First-principles data

At the r²SCAN level, Hf₂N₃Y (P3̄m1, No. 164) shows a plasma energy in r2SCAN of 6.83 eV, a resistivity at 300 K of a square wire 8 nm wide in r2SCAN of 28.0 μΩ cm, a phonon-limited resistivity at 77 K by Ziman's formula in r2SCAN of 1.57 μΩ cm, a Drude lifetime of the electrons at 300 K in r2SCAN of 6.9 fs, a rise of the phonon-limited resistivity with temperature at 300 K of 0.435 % per K and a ratio of the highest to the lowest resistivity by direction in r2SCAN of 1.04. At the phonons alone in r2SCAN, at 300 K level, GeMoZr (Pnma, No. 62) shows a mean free path of electrons at 300 K in r2SCAN, with any correction for spin-orbit coupling of 6.2 nm and a phonon-limited resistivity at 300 K in r2SCAN, with any correction for spin-orbit coupling of 39.59 μΩ cm. According to r²SCAN, a KTe₂Y(101̄7) slab (R3̄m, No. 166) has a surface energy of 0.35 J/m². According to r2SCAN, with HSE06's ε∞, Sr2FeAl3O8 (P21) has a largest longitudinal piezoelectric voltage coefficient of 118.5 mV m/N, a largest coupling of a longitudinal thickness vibration of 9.9 %, a largest coupling of a shear thickness vibration of 5.0 % and a largest harvesting figure e31,f²/ε of 2.6 GPa. According to r2SCAN+rVV10, a CdMg₂Se₃(010) slab (Cc, No. 9) has a surface energy of 0.56 J/m². At the r²SCAN level, LiPt₂Sc₂ (Immm, No. 71) shows an energy of formation of -1.04 eV per atom. At the r2SCAN+DMFT at 600 K with a fixed double counting, paramagnetic, with an assumed rate for phonons level, Ga₃Mn₂ (P3̄m1, No. 164) (double counting: fixed, bands: r2scan, kelvin: 600) shows a resistivity at 600 K by DMFT of 189 μΩ cm and a Seebeck coefficient at 600 K by DMFT of -1.3 μV/K. According to r²SCAN, O₇Sc₂Ti₂ (C2/m, No. 12) has a shear modulus of 52 GPa and a Young's modulus of 139 GPa. At the r²SCAN level, monoclinic lanthanum phosphate shows a bulk modulus of 116 GPa. Experimentally, it has a bulk modulus of 117 GPa (polycrystal). According to r2SCAN+rVV10, the (001) surface of AgCu2AsTe4 (I-42m) has a surface energy of 0.49 J/m². According to r2SCAN+rVV10, InScTe₃ (R3m, No. 160) (temperature: 300) has a lattice thermal conductivity in its best direction at 300 K by the Boltzmann equation in r2SCAN of 5.71 W/(m K), a mean lattice thermal conductivity with one isotope of each element at 300 K by the Boltzmann equation in r2SCAN of 4.33 W/(m K), a share of the heat-carrying phonons' scattering that is by four-phonon collisions at 300 K by the Boltzmann equation in r2SCAN of 11.2 %, a free path beyond which half of the heat is carried at 300 K by the Boltzmann equation in r2SCAN of 39.9 nm, a lattice thermal conductivity along a at 300 K by the Boltzmann equation in r2SCAN of 5.71 W/(m K) and a lattice thermal conductivity along b at 300 K by the Boltzmann equation in r2SCAN of 5.71 W/(m K). According to phonons alone in r2SCAN, at 300 K, AgCuSr₆ (P3̄1c, No. 163) has a mean free path of electrons at 300 K in r2SCAN of 8.2 nm. At the AMSET without the carriers' screening of phonons (r2SCAN's bands fitted to HSE06's, with spin-orbit coupling) level, BiLa₃S₆ (P2₁/m, No. 11) (temperature: 900, bands: hse06, carriers: holes, doping: 19) shows a Seebeck coefficient with 10¹⁹ holes per cm³ at 900 K by AMSET of 503 μV/K, a peak power factor with holes at 900 K by AMSET of 2.5 μW/(cm K²), a peak power factor with holes at 900 K by AMSET along the best axis of 4.0 μW/(cm K²), a ratio of the best axis's peak power factor with holes at 900 K by AMSET to the worst axis's at that doping of 6.4 and a peak figure of merit with holes at 900 K for an assumed lattice of 0.21. At the r²SCAN level, the (010) surface of Ag2CdSiTeSe3 (P1) shows a surface energy of 0.28 J/m². At the r²SCAN level, an InNaTe₄Zn₂(102) slab (I4̄2m, No. 121) shows a surface energy of 0.25 J/m². According to r2SCAN+U, C₂FeMgO₆ (R3̄, No. 148) has a density of 3.49 g/cm³ and an energy above competing phases of -1 meV/atom. In the lab, C2FeMgO6 (pistomesite, R-3c) shows a density of 3.5 g/cm³.